* Sb2Se2Te (R-3m, No. 166), biaxially strained by +2% in the (0001) plane: PET-OMat-S+D3(BJ) (machine-learned potential) V/N 28.3 Å³ per atom [measured: unstrained Sb2Se2Te (R3m): volume = 28.79 Å³/atom (diffraction)]
* Sn2FeNiSm (I-4m2, No. 119): MACE-MPA-0 (machine-learned potential) V/N 20.6 Å³ per atom
* Ta2MoC3 (I4/mmm): GGA-PBE V/N 11.0 Å³ per atom
* antifluorite Rb2Se, biaxially strained by +2.4% in the (110) plane: r2SCAN+D3(BJ)-ATM V/N 43.6 Å³ per atom [measured: unstrained Rb2Se (Fm-3m): volume = 42.97 Å³/atom (diffraction)]
* Al2Ni2ZrHf (P-62m, No. 189): PET-OMat-S (machine-learned potential) V/N 15.8 Å³ per atom
* AlInScN3 (P3m1, No. 156), under uniaxial strain of -0.75% in the [11-20] direction: GGA-PBEsol V/N 10.6 Å³ per atom
* Zn5MgO6 (P31m, No. 157), biaxially strained by -1.5% in the (0001) plane: GGA-PBE V/N 12.2 Å³ per atom
* SnGeSi (Imm2, No. 44), under uniaxial strain of +1% in the [100] direction: GGA-PBEsol V/N 25.5 Å³ per atom
* PtCo10Fe3 (P3m1, No. 156), biaxially strained by -2% in the (0001) plane: EAM (force field) V/N 11.1 Å³ per atom
* Si7C (P-43m, No. 215): PET-MAD-S 1.6 (machine-learned potential) V/N 17.2 Å³ per atom
* NbRbF3 (Pm-3m, No. 221), at a pressure of 12 GPa: r²SCAN V/N 14.4 Å³ per atom
* Sn3Cu2Au (Cm, No. 8), biaxially strained by +1.5% in the (001) plane: r2SCAN+D3(BJ) V/N 20.0 Å³ per atom